Calculated properties

Task: estimate the r²SCAN result for the (001) facet of Ho2Ta2C3 (C2/m, No. 12).
Answer: work function 3.89 eV

Task: estimate the r²SCAN result for PrZn2P2 (P-3m1, No. 164).
Answer: density 5.63 g/cm³, energy above competing phases 46 meV/atom and states at Fermi level 0.35 per eV per atom

Task: estimate the r²SCAN result for the (221) facet of ThBi (Pm-3m, No. 221).
Answer: work function 3.50 eV

Q: What does r²SCAN give for FeIr7 (Fm-3m, No. 225)?
A: The density is 20.73 g/cm³, the energy above competing phases is -16 meV/atom, the cohesive energy is 6.86 eV/atom and the states at Fermi level is 0.61 per eV per atom.

Task: estimate the r²SCAN result for In3AsS3 (R3m, No. 160).
Answer: formation energy -0.63 eV per atom

Task: estimate the r²SCAN result for Ca2AgIn (Pmma, No. 51).
Answer: volume 26.6 Å³ per atom

Q: What does r²SCAN+U+rVV10 give for VSCl (C2/m, No. 12)?
A: The shear modulus is 20 GPa and the Young's modulus is 50 GPa.

Task: estimate the r²SCAN result for the (010) facet of BaY2NiO5 (Immm, No. 71).
Answer: ionization energy 4.99 eV

Q: What does r²SCAN give for Fe2Rh5Si (Pbam, No. 55)?
A: The magnetic moment is 1.23 μB per atom.

Q: What does AMSET without the carriers' screening of phonons (r²SCAN's bands fitted to HSE06's, with spin-orbit coupling) give for ordered Mg0.5Zn0.5S (Pna21, No. 33) (temperature: 900, bands: hse06, carriers: electrons, doping: 19)?
A: The mobility of electrons at 900 K by AMSET is 29 cm²/(V s), the mobility of electrons at 900 K by AMSET along the second-best axis is 29 cm²/(V s), the share of polar phonons in the pure crystal's scattering of electrons at 900 K is 95 %, the rate at which polar phonons scatter electrons in the pure crystal at 900 K is 212.8 per ps, the mobility with 10¹⁹ electrons per cm³ at 900 K by AMSET is 25 cm²/(V s) and the conductivity with 10¹⁹ electrons per cm³ at 900 K by AMSET is 40 S/cm.

Q: What does r²SCAN+rVV10 give for Mg(SH)I (P63mc, No. 186)?
A: The bulk modulus is 24 GPa.

Task: estimate the r²SCAN result for the (311) facet of Ni2InO4 (Fd-3m, No. 227).
Answer: work function 4.98 eV

Q: What does r²SCAN give for the (311) facet of Mn3Fe (P4/mmm, No. 123)?
A: The surface energy is 2.18 J/m².

Task: estimate the HSE result for C2N2 (Pbca, No. 61).
Answer: complexity factor of the electrons in HSE06 1, electron mass in HSE06, in the lightest direction 1.42 mₑ, electron mass in HSE06, in the heaviest direction 3.38 mₑ, least vertical distance from the electrons' band to the next, near its edge, in HSE06 0.16 eV, assured complexity factor of the electrons in HSE06 1 and assured density-of-states mass of the electrons in HSE06 2.18 mₑ

Task: estimate the r²SCAN result for the (331) surface of Sm2Zr2O7 (Fd-3m).
Answer: surface energy 1.28 J/m²

Q: What does the Bethe-Salpeter equation (on r²SCAN's bands) give for Bi6SeO12 (R-3, No. 148)?
A: The binding energy of the lowest singlet exciton by the Bethe-Salpeter equation is 0.293 eV and the separation of the lowest singlet from the first that isn't dark is 0.000 meV.

Task: estimate the HSEsol result for CdIn3AsTe4 (P1).
Answer: calculated band gap 1.33 eV

Q: What does r²SCAN give for the (101) facet of CaRh2Si (Pnma, No. 62)?
A: The work function is 2.77 eV.

Task: estimate the r²SCAN result for MgGe2O5 (Cmcm).
Answer: shear modulus 82 GPa and Young's modulus 214 GPa

Task: estimate the r²SCAN+rVV10 result for CaAlSiH (P3m1).
Answer: calculated Kane energy of the transition across the least direct gap 1.77 eV

Task: estimate the r²SCAN+rVV10 with independent particles and HSE06's gap, where absorption reaches 1 per μm result for CdGaPS (R3m).
Answer: photon energy at which absorption reaches 1 per μm 2.26 eV

Task: estimate the Meep, on r²SCAN with the gap of HSE06 result for CaPbZr2O6 (P1).
Answer: efficiency of a flat lens's zone at 532 nm 40.1 %

Q: What does r²SCAN+U+rVV10 give for LuCuO3 (Pnma, No. 62)?
A: The volume is 10.7 Å³ per atom.

Q: What does r²SCAN give for CaMgHg (Pnma, No. 62)?
A: The volume is 25.8 Å³ per atom.

Q: What does r²SCAN, from the optical spectrum give for Sc2OsPb (P4/mmm, No. 123)?
A: The plasma energy of the free electrons is 4.66 eV.

Q: What does r²SCAN give for WMo2NiB3 (Cmcm, No. 63)?
A: The formation energy is -0.49 eV per atom.

Q: What does anisotropic Eliashberg theory in r²SCAN give for Sc4TiN5 (I4/mmm)?
A: The superconducting temperature by anisotropic Eliashberg theory in r2SCAN, with any correction for spin-orbit coupling is 12.6 K.

Task: estimate the r²SCAN result for K2SnO3 (Pnma, No. 62).
Answer: share of Sn s in the conduction edge 12.8 %

Task: estimate the r²SCAN result for perovskite GdScO3 (remark: without scattering by spins).
Answer: lattice thermal conductivity along a at 300 K by the Boltzmann equation in r2SCAN 4.02 W/(m K), lattice thermal conductivity along b at 300 K by the Boltzmann equation in r2SCAN 3.59 W/(m K), lattice thermal conductivity along c at 300 K by the Boltzmann equation in r2SCAN 4.25 W/(m K), mean lattice thermal conductivity with one isotope of each element at 300 K by the Boltzmann equation in r2SCAN 3.98 W/(m K) and lattice thermal conductivity in its best direction at 300 K by the Boltzmann equation in r2SCAN 4.25 W/(m K)
Experiment gives it a thermal conductivity of 3.5 W/(m K) (350 K, 3-omega).

Q: What does PBEsol, from the optical spectrum give for Sc7Ga2Te2 (C2/m, No. 12) (wavelength: 633, thickness: 10)?
A: The plasma energy of the free electrons is 1.64 eV.

Task: estimate the Boltzmann equation in r²SCAN+U result for Cu4Mo5O17 (P-1).
Answer: share of the lattice thermal conductivity that is tunnelling between modes at 300 K by the Boltzmann equation in r2SCAN+U 41.00 % and mean width of the phonons, as a share of their frequency, in r2SCAN+U at 300 K 5.5 %

Task: estimate the r²SCANh result for Cu2HgGeTeSe3 (Cm, No. 8).
Answer: calculated band gap 0.41 eV